First-principles data

Formula; Space group; System; expt.; Method; Result
Y2MnRuO6; P21/c; -; -; DFT (r2SCAN); ΔHf -2.72 eV/atom
ScFe2Si2; I4/mmm, No. 139; -; -; DFT (PBE); net spin moment 0.00 Bohr magnetons per atom
LiSrN3; C2/m, No. 12; -; -; DFT (PBE); net spin moment 0.00 Bohr magnetons per atom
CuAlBr4; P-42c, No. 112; -; -; DFT (r2SCAN); "density ρ 3.87 g cm⁻³; decomposition energy ΔEd (compound minus competing phases) -33 meV per atom; E_coh 3.12 eV/atom"
CaCO3; P212121; -; volume 12.11 Å³/atom (diffraction); DFT (PBE); mean atomic volume 12.7 A^3/atom
NaNO3; Ccc2; -; "NaNO3 (R-3c): cohesive energy 1795.4 kJ/mol, or 3.7216 eV per atom (enthalpy of atomisation at 298 K); NaNO3 (nitratine, R-3c): density 2.25 g/cm³ (specific gravity)"; DFT (r2SCAN); "density ρ 1.47 g cm⁻³; E_coh 3.82 eV/atom"
NdThOs3Si3; P4/nmm, No. 129; plane: (0 0 1), along: 1 0 0; -; DFT (PBEsol); "shear strength of the perfect crystal 4.8 GPa; critical shear strain γc at peak stress 10 %"
CsVSe2; P-1, No. 2; -; -; DFT (r2SCAN); "density ρ 4.09 g cm⁻³; decomposition energy ΔEd (compound minus competing phases) 33 meV per atom; E_coh 3.81 eV/atom"
AgHgI; F-43m, No. 216; -; -; HSE06+D3; net spin moment 0.00 Bohr magnetons per atom
KLaMgMoO6; P2_1/m, No. 11; -; -; DFT (r2SCAN); "density ρ 5.28 g cm⁻³; decomposition energy ΔEd (compound minus competing phases) 9 meV per atom; E_coh 5.73 eV/atom"
La2NiZn5; P2_1/m, No. 11; -; -; DFT (PBE); bulk modulus 66 GPa
Na3Gd3Hg2O8; C2/m, No. 12; -; -; DFT (r2SCAN); bulk modulus 58 GPa
YIrPtGa2; P4/nmm, No. 129; spin polarisation off; -; DFT (PBE); bulk modulus 135 GPa
alpha-NaFeO2-type SrHfN2; R-3m; -; -; hybrid DFT (HSE06); calculated bandgap energy 1.19 eV
KScO2; I-42d; -; -; DFT (r2SCAN); ΔHf -2.94 eV/atom
Tl2MoO4; C2; -; -; r2SCAN with spin-orbit coupling; "r2SCAN spin splitting at the valence band maximum 1 meV; r2SCAN Rashba coefficient αR at the valence band maximum 0.04 eV Å; CBM spin splitting (r2SCAN) 107 meV; ΔE_valley (VBM, r2SCAN) 0.000 meV"